Compound & Symmetry & System & measured & Functional & Remark & Result \\
\hline
AsGe2Mg2P3 & #5 & - & - & DFT-LDA & - & calculated energy band gap 1.27 eV \\
TaTi3C4 & Pm-3m & - & - & PET-MAD-S 1.6 (machine-learned potential) & - & bulk modulus K 247 GPa \\
Hf2Ni2Si6WZr & #8 & - & - & MS0 & doubtful: it includes the strain energy of another functional's geometry & ΔEf -0.26 eV/atom \\
Au2La3Si4 & #12 & - & - & SevenNet-0 (machine-learned potential) & - & bulk modulus K 94 GPa \\
FeLu3MnO14Sb3 & #166 & - & - & DFT (PBEsol) & not the ground state & net magnetic moment μ 0.41 Bohr magnetons per atom \\
C8H18N2O4 & #12 & at 1.5 GPa & C8H18N2O4 (C2/m) at ambient pressure: volume = 8.38 Å³/atom (298 K, diffraction) & HSE06+D3(BJ) & - & volume per atom 7.5 A^3/atom \\
C38H22 & #14 & - & - & r2SCAN+D3(BJ) & doubtful: the cell isn't fully relaxed & calculated direct gap Eg,dir 1.480 eV \\
BaO6SrZr2 & #51 & Pmma order with 33% unlike pairs & - & MACE-MPA-0 (machine-learned potential) & - & energy difference ΔE with respect to the Imm2 ordered configuration -0.245 meV atom⁻¹ \\
CsFeLiS2 & #67 & spins parallel & - & HSE06 hybrid DFT & - & net magnetic moment μ 0.80 Bohr magnetons per atom \\
La2N2Se2Ti & #139 & - & - & PET-OMAD-S (machine-learned potential) & - & ΔEf -1.66 eV/atom \\
MgO3Zr & #38 & - & - & DFT (PBEsol) & - & volume per atom 14.0 A^3/atom \\
Ba2Mg2Sb3 & #12 & - & - & rMS-RPBEl & doubtful: it includes the strain energy of another functional's geometry & ΔEf -0.86 eV/atom \\
Se2Te2Y3 & #12 & - & - & PET-OMat-S (machine-learned potential) & - & shear modulus (VRH average) 27.62 GPa; Hill Young's modulus EH 68.19 GPa; isotropic Poisson ratio (VRH) 0.234; longitudinal sound speed in the polycrystalline material 3.833 km/s; transverse sound velocity vt of the polycrystalline aggregate 2.258 km/s; Debye temperature from elastic constants 240.4 K \\
CrRh3 & #221 & +2.4% uniaxial strain along [111] & - & r2SCAN meta-GGA & - & near-Fermi-level density of states (DOS, window half-width ≈ 0.2 eV) 1.019 states/eV per atom; mean magnitude of the group velocity on the Fermi surface 4.925 10⁵ m/s; spin polarization near the Fermi level 23.84 %; max. atomic spin moment ms 2.950 μ_B; strain energy per atom 9.888 meV atom⁻¹; uniaxial stress (tension positive) 9.564 GPa \\
NbCrMo2C2N2 & P-3m1 & +1.5% uniaxial strain along [11-20] & - & r2SCAN meta-GGA & - & volume per atom 10.1 A^3/atom \\
C22H15I2O6P & #1 & - & - & HSE06+D3(BJ) & doubtful: it includes the strain energy of another functional's geometry & ΔEf -0.26 eV/atom \\
AlTiZn & #194 & +2% uniaxial strain along [1-100], other dimensions held & - & DFT (PBEsol) & doubtful & near-Fermi-level density of states (DOS, window half-width ≈ 0.2 eV) 0.515 states/eV per atom \\
CaH2 & #136 & - & - & B3PW91 & - & calculated energy band gap 4.50 eV \\
CO2-III & - & - & - & HISS & - & calculated direct gap Eg,dir 9.776 eV; hole conductivity effective mass (directional harmonic mean) 2.878 m_0 \\
Ag2BaO3SeSi & #35 & -1% biaxial strain in the (100) plane & - & PET-MAD-S 1.6 (machine-learned potential) & - & strain energy per atom 1.032 meV atom⁻¹; average in-plane stress (σxx + σyy)/2 (tensile > 0) -0.941 GPa \\
Ga2Al4P5As & P3m1 & - & - & r2SCAN meta-GGA & - & ΔEf -0.65 eV/atom \\
Al2FeIr2MnSc2 & #115 & - & - & r2SCAN+rVV10 & - & near-Fermi-level density of states (DOS, window half-width ≈ 0.2 eV) 0.672 states/eV per atom; spin polarization near the Fermi level -35.83 %; max. atomic spin moment ms 3.931 μ_B \\
Cd3Be2Se4Te & R3m & - & - & PET-OMAD-S+D3(BJ) (machine-learned potential) & - & shear modulus (VRH average) 18.65 GPa; Hill Young's modulus EH 50.46 GPa; C11 73.75 GPa; C12 38.87 GPa; C13 44.07 GPa; C33 131.9 GPa \\
Mo3W & #11 & - & - & DFT (PBEsol) & - & calculated energy band gap 0.00 eV \\
Al5Ga3N6Sb2 & #8 & - & - & PET-OMAD-S (machine-learned potential) & - & ΔEf -0.46 eV/atom \\
CuNi3 & #59 & - & - & MACE-MPA-0 (machine-learned potential) & - & shear modulus (VRH average) 70.84 GPa; Hill Young's modulus EH 185.7 GPa; isotropic Poisson ratio (VRH) 0.311; longitudinal sound speed in the polycrystalline material 5.384 km/s; transverse sound velocity vt of the polycrystalline aggregate 2.821 km/s; Debye temperature from elastic constants 420.2 K \\
MoTi3NiSi7 & Pmm2 & - & - & vdW-DF2 & - & near-Fermi-level density of states (DOS, window half-width ≈ 0.4 eV) 0.585 states/eV per atom \\
Al8Ni3Rh3Ru2 & #123 & +1% biaxial strain in the (001) plane & - & r2SCAN meta-GGA & - & volume per atom 12.9 A^3/atom \\
Cu2Ga4La3 & #12 & - & - & DFT (PBEsol) & without LO-TO splitting & top zone-centre optical mode 203 cm⁻¹ \\
SSeSn3Te & #15 & - & - & HSE06 hybrid DFT & - & calculated energy band gap 0.00 eV \\
GeMg2O4 & #227 & on the lattice of Mg2SiO4 & - & DFT (PBEsol) & - & ε(0) 7.6 \\
AgCoSb6 & #148 & - & - & HISS+SOC & - & near-Fermi-level density of states (DOS, window half-width ≈ 0.2 eV) 0.412 states/eV per atom \\